With WC, we obtain for TaAu (P4/mmm, No. 123) (remark: without LO-TO splitting) a top optical phonon of 158 cm-1.
Calculations on Mo2Co3Ni (P-6m2, No. 187) with DFT (PBEsol) (remark: doubtful) yield an energy of formation of 0.19 eV/atom.
Experimentally, unstrained InSe (P-6m2) has a highest zone-centre phonon of 226 cm⁻¹ (Raman scattering). Calculations on ε-InSe (P-6m2, No. 187) (uniaxial [0001] strain of +2.4%) with PET-OMAD-S+D3(BJ) (machine-learned potential) (remark: without LO-TO splitting) yield a top optical phonon of 230 cm-1.
Calculations on ZrSc2Pt3Pd3In3 (Imm2, No. 44) (+2% (100) biaxial strain) with HISS yield a calculated band gap of 0.00 eV.
Calculations on ordered Mg0.25Cd0.25Zn0.5 (I4/mmm, No. 139) with DFT (PBEsol) yield a bulk modulus of 62 GPa.
Calculations on TlSeO3F (P21/m, No. 11) with hybrid DFT (HSE06) yield a calculated band gap of 2.70 eV.
With DFT (r2SCAN), we obtain for LaIr2Ga2 (I4/mmm, No. 139) (remark: without LO-TO splitting) a top optical phonon of 249 cm-1.
With DFT (r2SCAN), we obtain for Hf2Ru (P-3m1, No. 164) a density of states within about 0.2 eV of the Fermi level of 1.183 states/eV per atom.
With PET-OMat-S (machine-learned potential), we obtain for TiTa2Mo5 (I4/mmm) a lowest optical phonon at the zone centre (negative if imaginary) of 132.4 cm⁻¹.
Calculations on Ga4P3Sb (I-42m) with DFT (PBEsol) yield a volume of 22.0 Å³/atom.
Calculations on ordered Sn0.1Ge0.9 (Cm, No. 8) with GFN1-xTB (tight binding) yield a volume of 25.0 Å³/atom.
Experiment gives BaSe3 (P-421m) a volume of 28.15 Å³/atom (diffraction). With hybrid DFT (HSE06), we obtain for BaSe3 (Cmcm) a volume of 34.4 Å³/atom.